First-principles data

Crystal & Space group & Case & Theory & Remark & Result & experimental value \\
\hline
vacancy-ordered double perovskite rubidium hexachlorostannate & - & - & r²SCAN+D3(BJ)-ATM & - & low-frequency dielectric constant 6 & - \\
LaGe$_{2}$TaO$_{8}$ & #119 & - & MACE-MPA-0 (machine-learned potential) & - & Hill-averaged shear modulus G$_{H}$ 63.78 GPa; Hill-averaged Young's modulus 170.1 GPa; elastic modulus C$_{11}$ 280.5 GPa; elastic modulus C$_{12}$ 59.58 GPa; elastic modulus C$_{13}$ 127.2 GPa; elastic modulus C$_{33}$ 395.7 GPa & - \\
half-Heusler ZrCoSb & F-43m & - & r²SCAN & - & volume 19 Å^3/atom & - \\
zinc-blende boron phosphide & - & - & PBE & - & volume 12 Å^3/atom & volume = 11.68 Å³/atom (diffraction) \\
rock-salt ZrN & Fm-3m & (110) surface, 9.6 Å film & LDA & - & mean nearest-neighbour distance 2.190 Å; slab thickness between the outermost nuclei 7.842 Å; minimum distance between any two atoms 2.148 Å & - \\
PtNiGeSi & #99 & - & PBE & - & B$_{0}$ 148 GPa & - \\
BaLaFe$_{2}$O$_{6}$ & #225 & - & MACE-MPA-0 (machine-learned potential) & - & Hill-averaged shear modulus G$_{H}$ 85.17 GPa; Hill-averaged Young's modulus 218.8 GPa; Poisson's ratio (Voigt–Reuss–Hill average) 0.285; polycrystalline P-wave velocity 6.650 km/s; aggregate shear-wave velocity V$_{S}$ 3.649 km/s; Debye temperature Θ$_{D}$ from the average sound velocity 521.0 K & - \\
Sb4SeS5 & Cm & sheet, 3 layers & PBE+D3 & doubtful & electron affinity (EA) 5.1 eV & - \\
ordered GaP$_{0.25}$As$_{0.75}$ & #160 & point defect Ge$_\text{Ga}$ (site 4 of 4), -0.5% (0001) biaxial strain ({111} of the parent cubic lattice), 1 out of 16 replaced & PBE & - & lattice parameter a 4.001 Å; length of lattice vector c 39.67 Å; average nearest-neighbor distance at the 4-coordinate dopant site 2.474 Å; change in average atomic volume 0.590 % & - \\
C54 TiGe2 & Fddd & (010) surface, 10.7 Å film & r²SCAN & - & specific surface energy 1.3 J m-2 & - \\
clinocervantite (diantimony tetroxide) & - & - & r²SCAN & - & volume 13 Å^3/atom & volume = 12.66 Å³/atom (diffraction) \\
cristobalite-like boron phosphate & - & neutral point defect V$_\text{P}$, 30 atoms/cell & PBEsol & doubtful & calculated energy separation between the highest filled and lowest empty states 0.117 eV & - \\
PdInSn & P3m1 & (11-20) surface, 8.6 Å film & r²SCAN & - & work function 4.2 eV & - \\
ordered TaW0.5Mo0.5P2 & Amm2 & V_Ta^{0} center (site 1 of 2), 24-atom cell, from the pure elements & PW91 & doubtful: it includes the strain energy of another functional's geometry & formation energy E$_{f}$ 3.1 eV & - \\
Z phase (NbCrN) & - & point defect Bi$_\text{Nb}$, with 12.5% bismuth & r²SCAN & - & density of electronic states g(E) within roughly 0.4 eV on either side of the Fermi level 0.408 states/eV per atom & - \\
Ga2Al3P2As3 & R3m & (11-20) surface, 5.9 Å film & PBE & - & VBM depth below vacuum 5.4 eV & - \\
hexagonal sodium antimonide & #194 & point defect Sr$_\text{Na}$ (11-fold site), 1 of 18 replaced & PBEsol & - & lattice parameter a 5.342 Å; length of lattice vector c 9.641 Å; average nearest-neighbor distance at the 11-coordinate dopant site 3.503 Å; change in average atomic volume 3.466 % & - \\
Cu$_{2}$ReBr$_{6}$ & #148 & free-standing 2D crystal, 2 ML & rev-vdW-DF2 & - & net magnetic moment μ 0.3 μB per atom & - \\
ordered ZnSe$_{0.5}$Te$_{0.5}$ & #115 & - & LDA & - & calculated width of the largest electronic gap close to E$_{F}$ 0.805 eV; calculated energy separation between the highest filled and lowest empty states 0.805 eV & ZnSe0.5Te0.5 (alloy, F-43m): band gap = 2.3 eV \\
NbWMo$_{2}$ (010) surface & #35 & 4.5 Å thick layer & r²SCAN & - & density of electronic states g(E) within roughly 0.2 eV on either side of the Fermi level 0.922 states/eV per atom & - \\
ZrSSe & #156 & free-standing 2D crystal, 1-layer & rev-vdW-DF2 & doubtful & electron affinity (EA) 5.3 eV & - \\
Ca2AsCl & P3m1 & neutral Cl-on-As antisite, under +1.5% of biaxial strain in the (0001) plane (on the ordered crystal's own axes), 36-atom cell & PBEsol & doubtful: the moment doesn't fit the electron count, so bands are partly filled on this k-mesh & calculated width of the largest electronic gap close to E$_{F}$ 1.012 eV; calculated energy separation between the highest filled and lowest empty states 0.000 eV & - \\
aluminum arsenide (AlAs) & - & film with its surfaces parallel to the (110) planes, thickness ≈ 14 Å, Sb substituted for the outermost As & r²SCAN & - & electron affinity (EA) 4.4 eV & - \\
RhNiAl$_{2}$ (110) surface & #123 & 8.3 Å thick layer & PBEsol & - & work function 4.8 eV & - \\